Computed values

Mg₂GeZnO₄ (No. 10) was studied in revTPSS (remark: doubtful), where its directionally averaged hole effective mass (harmonic mean) equals 1.249 m0.
The (111) surface of antifluorite Mg2Ge (Fm-3m) (11.0 Å film) was studied in r²SCAN, where its IP equals 3.35 eV.
WMoN₂ (1 0 0) (No. 44) (5.7 Å film) was studied in MACE-MPA-0 (machine-learned potential), where its specific surface energy equals 2.04 J/m².
A 2D form of W₂S₃Se (No. 6) (3 layers) was studied in HSE06@PBE (remark: doubtful), where its electron affinity χ equals 3.88 eV.
A neutral Co vacancy defect in a sheet of CoCrS₂Br₂ (36-atom cell) was studied in HSE (remark: doubtful), where its total magnetic moment per cell equals 15 Bohr magnetons.
A thin (010)-oriented layer of HfWO₄ (about 10 Å thick ({110} on the underlying tetragonal axes), with Se for the outermost O) was studied in GGA-PBEsol, where its D(E) averaged from about 0.2 eV below to about 0.2 eV above E_F equals 0.636 states/eV per atom.
Within LDA, a (0001) film of Tc (about 9 Å thick, with Fe for the outermost Tc) is found to have a workfunction of 4.82 eV.
Within WC, TiIrSi₂ (No. 11) (remark: doubtful: it includes the strain energy of another functional's geometry) is found to have an E_f of -0.65 eV/atom.
Within HSE06+D3(BJ), TlAlPAs (0 1 0) (No. 6) (6.2 Å film) is found to have an electron affinity χ of 4.33 eV.
Within r²SCAN, an Al-for-Sn substitution in SnSe₂O₆ (No. 205) (1 in 4) is found to have a unit cell dimension a of 8.137 Å, an average bond length at the dopant site (6 nearest neighbors) of 1.889 Å and a relative change in volume per atom of -3.409 %.
Within r²SCAN, a vanadium-for-Mo substitution in TaNbMo₂Al₁₂ (No. 47) (1 in 4) is found to have an energy of substitution of -0.27 eV.
chalcopyrite CuAlS₂ (No. 122) was studied in GGA-PBEsol, where its average volume per atom equals 18.2 A^3/atom. In experiments on CuAlS2 (I-42d), the volume is 18.57 Å³/atom (diffraction).